## Au4In (Imma)
r2SCAN results
a: 4.269 Å
b-axis length: 5.722 Å
unit-cell edge length c: 15.21 Å
ρ_calc: 16.14 g cm⁻³
average nearest-neighbour interatomic distance: 2.833 Å

## MoO5W (Pmma)
rMS-RPBEl results
average DOS within approximately ±0.4 eV of the Fermi level: 0.449 states/eV per atom

## guanajuatite (Bi2Se3), +1.5% [010]/[001] shear strain
PBE0-1/3 results
computed smallest direct gap: 2.635 eV
experiment: unstrained Bi2Se3 (tetradymite, R-3m): band gap 0.27 eV (298 K)

## AgCu3Te4Ti (I222), (001) in-plane biaxial strain of -1.6%
PET-OMAD-S (machine-learned potential) results
strain energy: 2.655 meV per atom
mean biaxial stress (tension positive): -1.121 GPa

## Bi2Hf3P2Zr (P3m1)
PBEsol results
lowest Γ-point phonon frequency excluding acoustic modes (imaginary reported as negative): 70.15 1/cm

## SnSi4C (P3m1), -3% biaxial strain in the (0001) plane
r2SCAN+rVV10 results
a: 3.302 Å
unit-cell edge length c: 21.88 Å
ρ_calc: 3.908 g cm⁻³
average nearest-neighbour interatomic distance: 2.159 Å
shortest bond length from Sn to its first coordination sphere: 2.345 Å
longest Sn–neighbour distance in the first coordination sphere: 2.645 Å

## GdIn2Ni (Cmcm)
PET-OMat-S (machine-learned potential) results
E_form: -0.46 eV/atom

## As4BIn4P (Imm2)
TPSS results
average DOS within approximately ±0.2 eV of the Fermi level: 0.066 states/eV per atom

## Mo4N4Nb (I4/m)
r2SCAN results
volume: 10.8 Å³/atom

## Rh (Fm-3m), (110) in-plane biaxial strain of +2%
r2SCAN results
volume: 14.1 Å³/atom
experiment: unstrained Rh (Fm-3m): volume 13.75 Å³/atom (diffraction)

## TiWO5 (Amm2)
SevenNet-l3i5 (machine-learned potential) results
remark: without LO-TO splitting
highest-frequency Γ mode without LO–TO splitting: 845 1/cm

## MnO6Sc2V (R3)
r2SCAN results
E_form: -3.09 eV/atom

## rock-salt CaO (Fm-3m), -3.6% biaxial strain in (110), no Poisson relaxation
HSE06 results
computed band gap: 5.19 eV
experiment: unstrained CaO (Fm-3m): band gap 7.0 eV

## HfZrPtSe6 (Cm)
r2SCAN+rVV10 results
a: 14.15 Å
b-axis length: 3.745 Å
unit-cell edge length c: 8.571 Å
ρ_calc: 7.175 g cm⁻³
average nearest-neighbour interatomic distance: 2.579 Å
β (conventional cell): 107.0 °

## InRhF6 (R-3)
LDA results
bulk modulus B: 70 GPa

## ferroelectric LiO3Ta (R3c), +1.12% [0001]/[11-20] shear strain
HSE06 results
remark: doubtful
hole effective mass m_h* harmonically averaged over directions: 2.267 m0

## ilmenite-type LiNbO3 (R-3), +0.75% uniaxial strain along [1-100]
GW (G₀W₀@HSE06) results
computed smallest direct gap: 6.389 eV
experiment: unstrained LiNbO3 (R3c): smallest direct gap 3.9 eV (single crystal, 298 K, direct transition)

## AlGa2Te4 (C2)
PBEsol results
remark: doubtful: the cells may differ in a second way, such as a distortion that only some of them made, so their differences needn't come from the stated change
average DOS within approximately ±0.4 eV of the Fermi level: 0.459 states/eV per atom
total-energy difference E − E(ordered I-42m): 20.71 meV per atom

## InMn3Pd4 (I4/mmm)
BEEF-vdW results
remark: not the ground state; doubtful: it relaxed to a cell whose proportions differ from the given one's by over 8%
average DOS within approximately ±0.2 eV of the Fermi level: 0.459 states/eV per atom
spin polarisation of the electronic states near the Fermi level: -26.69 %
largest local magnetic moment (spin contribution): 4.078 Bohr magnetons

## MgAuZn2Ge (I4mm)
r2SCAN results
remark: without LO-TO splitting
highest-frequency Γ mode without LO–TO splitting: 240 1/cm

## Au5Mg3PdZn3 (Imm2)
r2SCAN+SOC results
average DOS within approximately ±0.4 eV of the Fermi level: 0.252 states/eV per atom

## Al3As2B3P4 (P3m1)
HSE06 results
lowest Γ-point phonon frequency excluding acoustic modes (imaginary reported as negative): 61.68 1/cm

## Al2In3PSb4 (C2)
HSE06 results
volume: 30.4 Å³/atom

## BiCuO8W2 (P1), at 5 GPa
evGW0@PBEsol results
computed band gap: 2.07 eV
experiment: BiCuO8W2 (P1) at ambient pressure: band gap 1.8 eV (powder, UV-visible absorption)

## 4H-SZn, +5.4% [0001]/[1-100] shear strain
PBEsol results
computed band gap: 2.01 eV
experiment: unstrained SZn (4H, P63mc): band gap 3.85 eV

## Co2GaGe (Fm-3m), cell parameters taken from Co2AlGe
rSCAN results
average DOS within approximately ±0.2 eV of the Fermi level: 0.315 states/eV per atom
Fermi velocity averaged over the Fermi surface: 6.363 10⁵ m/s
spin polarisation of the electronic states near the Fermi level: 28.75 %
largest local magnetic moment (spin contribution): 0.775 Bohr magnetons

## YPdGa (P-62m), -0.8% biaxial strain in the (0001) plane
PBEsol results
remark: doubtful
average DOS within approximately ±0.2 eV of the Fermi level: 0.672 states/eV per atom

## ReTa2 (I4/mmm)
HSE12 results
computed band gap: 0.00 eV

## Co3Ni9O16 (P-4m2)
r2SCAN results
net magnetic moment μ: 0.11 μB/atom

## Al2Ga4PSb5 (P3m1), +2.25% uniaxial strain parallel to [1-100]
PBEsol results
computed band gap: 0.00 eV

## Co4Ni4Pt (I4/mmm), +1.2% uniaxial strain parallel to [100]
EAM (force field) results
volume: 11.3 Å³/atom

## In2Ga3AlAs6 (C222), +3% biaxial strain in the (001) plane
vdW-DF-cx results
computed band gap: 0.00 eV